DFT results

CaHfN2 (I41/amd); LDA (remark: doubtful: the gap is so narrow that the bands may be crossed or inverted); calculated E_gap: 0.04 eV
KInS (P21/m), (001) biaxial strain, ε = +3%; r2SCAN+SOC; calculated E_gap: 1.11 eV
Ga2PAs (P3m1); PBE0-1/3; calculated E_gap: 2.76 eV [lab value: Ga2PAs (alloy, F-43m): band gap 2.0 eV (300 K)]
RbCoSe2 (I-4m2); LDA; calculated E_gap: 0.00 eV
AuSbAs (P3m1); HSE; calculated E_gap: 0.00 eV
La2AgC (R-3m); HSE; calculated E_gap: 0.00 eV
PbZnSe2 (Pmn21), same cell size and shape as HgZnSe2; HISS (remark: doubtful: a control may not isolate what it is meant to, or may not be quite as described); calculated E_gap: 1.47 eV
VTi3Si2Ge2 (Pm), same cell size and shape as ZrTi3Si2Ge2; LDA; calculated E_gap: 0.00 eV
IrPd3 (I4/mmm); HSE; calculated E_gap: 0.00 eV
hexagonal Gd2O2S (P-3m1); HSE; calculated E_gap: 3.84 eV [lab value: optical gap 4.6 eV (roughly, at an unstated temperature)]
CoIr7 (Fm-3m); LDA; calculated E_gap: 0.00 eV
Ca2AlSi3 (Imm2); GGA-PBEsol; calculated E_gap: 0.00 eV
Cu2MgTiS2Se2 (Fmm2); HSE; calculated E_gap: 1.77 eV
BaRhInSn (R3m); TM; calculated E_gap: 0.00 eV
SrHSI (P63mc), on the lattice of SrHSBr; HSE; calculated E_gap: 4.94 eV
MnPd2In (Fm-3m); rVV10; calculated E_gap: 0.00 eV
MgAg2SnS4 (P-42m); GGA-PBEsol; calculated E_gap: 0.42 eV
ScAlN2 (P4/nmm); r²SCAN; calculated E_gap: 0.64 eV
AlNbO4 (I-4m2); AM05; calculated E_gap: 1.68 eV
ferroelectric LiNbO3 (R3c); AM05; calculated E_gap: 3.50 eV [lab value: optical gap 3.78 eV (ferroelectric, direct, optical absorption)]
Rb4SeTe (P4/mmm); evGW@r2SCAN; calculated E_gap: 4.05 eV
In4AlAs4Sb (R3m), strained +1.5% in shear between [1-100] and [11-20]; evGW0@r2SCAN (remark: doubtful: the result may have an error that comes from the set-up or the analysis); calculated E_gap: 0.53 eV
Mg3ScAg4 (P4/mmm); HSE; calculated E_gap: 0.00 eV
Mg2Cd3Se5 (I-4m2); TPSS; calculated E_gap: 1.48 eV